BaBe2N2 (I4/mcm): calculated and measured properties

Lattice constant c: measured: 8.394 Å (powder, Rietveld refinement) | calculated: DFT-r2SCAN 8.433 Å; DFT-HSE06 8.39 Å; DFT-PBEsol 8.267 Å
Lattice constant a: measured: 5.665 Å (powder, Rietveld refinement) | calculated: DFT-r2SCAN 5.645 Å; DFT-HSE06 5.632 Å; DFT-PBEsol 5.642 Å